Calculated properties

vdW-DF3-opt2 predicts that MnGeAs$_2$ (No. 122) has a heat of formation of 0.06 eV per atom.

vdW-DF2 gives zircon-type GdVO$_4$ a heat of formation of -3.36 eV per atom.

DFT-PBEsol gives RbBO$_2$ (No. 167) a heat of formation of -2.31 eV per atom. Experimentally, it has a formation enthalpy of -971 kJ/mol (298 K).

DFT-PBEsol predicts that perovskite SmCrO$_3$ has a heat of formation of -2.83 eV per atom.

RPBE gives ZrSe$_3$ (No. 11) a heat of formation of -1.00 eV per atom.

vdW-DF3-opt2 predicts that CoPS3 (C2/m) has a heat of formation of -0.30 eV per atom.

revPBE+D3 predicts that SbTeI (No. 12) has a heat of formation of -0.22 eV per atom. As measured, SbTeI (C2/m) has a formation enthalpy of -0.193 eV per atom (at 298 K, by electromotive force measurements).

DFT-PBE gives Tl$_2$CdSnSe$_4$ (No. 121) a heat of formation of -0.46 eV per atom.

DFT-PBE gives LuAu2 (I4/mmm) a heat of formation of -0.86 eV per atom.

revPBE gives Ba3Tb2P4S16 (Pbcn) a heat of formation of -1.14 eV per atom.

vdW-DF3-opt2 predicts that NaBaP$_3$O$_9$ (No. 19) has a heat of formation of -2.55 eV per atom.

revPBE predicts that half-Heusler ZrCoSb (No. 216) has a heat of formation of -0.73 eV per atom.

revPBE+D3 gives KIO4 (I41/a) a heat of formation of -0.70 eV per atom. Measurements on it find a formation enthalpy of -467.2 kJ/mol, or -0.807 eV/atom (298 K).

HSEsol gives spinel LiTi$_2$O$_4$ (No. 227) a heat of formation of -3.05 eV per atom.

DFT-PBEsol predicts that FeSi-type OsSi (P213) has a heat of formation of -0.41 eV per atom. Measurements on it find a formation enthalpy of -65.2 kJ/mol, or -0.338 eV/atom (298 K).

revPBE gives tetragonal CsAuCl$_3$ perovskite (No. 139) a heat of formation of -1.05 eV per atom.

MS2 gives antifluorite Be2B (Fm-3m) a heat of formation of 0.07 eV per atom. Experimentally, it has a formation enthalpy of -0.241 eV/atom (298 K).

PET-MAD (a learned potential that was trained on r2SCAN), at its own relaxed structure and not DFT's predicts that MoI$_2$ (No. 64) has a heat of formation of -0.46 eV per atom. Experiment gives it a formation enthalpy of -105 kJ/mol.

DFT-r2SCAN predicts that Zr$_2$InC MAX phase has a heat of formation of -0.83 eV per atom.

revPBE predicts that Zn2SiO4 (R-3) has a heat of formation of -1.91 eV per atom. Measurements on it find a formation enthalpy of -1636.7 kJ/mol, or -2.4233 eV/atom (298 K).

optB88-vdW predicts that ErAu$_2$ (No. 139) has a heat of formation of -0.96 eV per atom.

vdW-DF-cx gives beta1-Ni$_3$Si a heat of formation of -0.49 eV per atom. Measurements on Ni3Si (Pm-3m) find a formation enthalpy of -149 kJ/mol (298 K).

SCAN gives B2 PdAl (No. 221) a heat of formation of -1.03 eV per atom. As measured, PdAl (phase not stated) has a formation enthalpy of -185 kJ/mol.

LAK predicts that griceite (LiF) has a heat of formation of -3.25 eV per atom. When it is measured, the formation enthalpy is -616.9 kJ/mol (298 K, NIST-JANAF thermochemical tables).